## NiInSn [No. 46]
GGA-PBEsol results
ΔHf: -0.19 eV per atom

## Ti₃Ga [No. 221]
r2SCAN-L results
average volume per atom: 16.1 Å^3/atom
experimental value: Ti3Ga (P63/mmc): volume = 16.54 Å³/atom (diffraction)

## Ca₂AuBi [No. 225], -2.25% biaxial strain in (001), no Poisson relaxation
GGA-PBEsol results
wavenumber of the lowest-lying optical phonon at the Brillouin zone centre (negative if imaginary): 39.06 cm^-1

## MgSn₂ [No. 189], in the MgIn₂ lattice
DFT-LDA results
remark: doubtful
electronic DOS in a window of about ±0.2 eV centered on the Fermi energy: 0.443 states/eV per atom

## Li2ReBr5Cl [P1]
r2SCAN+rVV10 results
remark: not the ground state
ω_max(Γ) of the simulation cell: 302.9 cm^-1
maximum atom-resolved spin moment: 2.093 Bohr magnetons
mixing enthalpy with respect to R3̄ Li₂ReCl₆ and R3̄ Li₂ReBr₆: 2.615 meV atom⁻¹

## MgTi₄InN₂ [No. 187]
r2SCAN+SOC results
electronic DOS in a window of about ±0.2 eV centered on the Fermi energy: 0.558 states/eV per atom

## PtNi₃Ge₂Si₂ [No. 38]
TASK results
electronic DOS in a window of about ±0.2 eV centered on the Fermi energy: 0.269 states/eV per atom

## KB₃S₅ [No. 1], uniaxial [010] strain of -1.2%
HSE results
cell parameter a: 5.463 Å
b-axis length: 5.985 Å
unit cell dimension c: 6.524 Å
calculated density: 2.010 g/cm3
mean distance to the closest neighbouring atom: 1.980 Å
shortest bond length from B to its first coordination sphere: 1.763 Å

## Cd₂Mg₂SeTe₃ [No. 156], sheared by +4.5% between the [11̄00] and [112̄0] axes
HSE results
theoretical energy band gap: 1.91 eV

## Y₂Ni₂Ga [No. 71], +0.75% biaxial strain parallel to (001)
PET-OMat-S (machine-learned potential) results
remark: without LO-TO splitting
highest optical phonon frequency at Γ: 194 cm^-1

## MgCd2O3 [P-3m1]
r²SCAN results
average volume per atom: 11.9 Å^3/atom

## thortveitite-type Sc2Ge2O7 [C2/m], -1.5% biaxial strain in the (100) plane
HSE results
average volume per atom: 12.3 Å^3/atom

## CdAl₂GeSbAs₃ [No. 8]
r2SCAN+D3(BJ) results
remark: doubtful: it includes the strain energy of another functional's geometry
ΔHf: -0.27 eV per atom

## 2H-WSe₂
HSE06+D3 results
remark: without LO-TO splitting
highest optical phonon frequency at Γ: 323 cm^-1
experimental value: highest zone-centre phonon = 310 cm⁻¹ (resonant Raman scattering)

## SrBa₂PbTeSe₃ [No. 6]
GGA-PBEsol results
bulk modulus K: 42 GPa

## antiperovskite Sc3InN [Pm-3m], -1% uniaxial strain along [111]
r²SCAN results
remark: without LO-TO splitting
highest optical phonon frequency at Γ: 482 cm^-1

## InGaN2 [R-3m], +0.8% biaxial strain in the (10-10) plane
PBEsol on HSE06 bands + SOC results
spherically averaged electron mobility μn (300 K): 529.6 cm² V⁻¹ s⁻¹
average electron mobility in the strained plane at 300 K: 507.0 cm² V⁻¹ s⁻¹
μe at 300 K (⊥ strained plane): 574.8 cm² V⁻¹ s⁻¹

## Zn3In2O6 [R3m], +1.5% biaxial strain in the (0001) plane
PET-OMAD-S (machine-learned potential) results
average volume per atom: 12.9 Å^3/atom

## HfMoB₄ [No. 191]
TM results
average volume per atom: 9.2 Å^3/atom

## epsilon-InSe [No. 187], sheared by +3.38% between the [11̄00] and [0001] axes
PET-OMAD-S+D3(BJ) (machine-learned potential) results
wavenumber of the lowest-lying optical phonon at the Brillouin zone centre (negative if imaginary): 20.22 cm^-1

## PbCl2-type SrF₂
r²SCAN results
θD^el: 343.3 K
experimental value: SrF2 (Fm-3m): Debye temperature = 380 K (from elastic constants, ultrasonic elastic constants at low temperature)

## HfIrCo₄ [No. 216]
TM results
electronic DOS in a window of about ±0.2 eV centered on the Fermi energy: 1.118 states/eV per atom
spin polarisation in the vicinity of the Fermi level: -59.12 %
maximum atom-resolved spin moment: 1.559 Bohr magnetons

## TaNb₂Mo₅ [No. 139]
DFT-LDA results
average volume per atom: 15.7 Å^3/atom

## Ta₁₀NiPt [No. 12]
r²SCAN results
mean separation ⟨d⟩ between platinum and its 8 closest neighbors: 2.800 Å
mean separation ⟨d⟩ between nickel and its 8 closest neighbors: 2.782 Å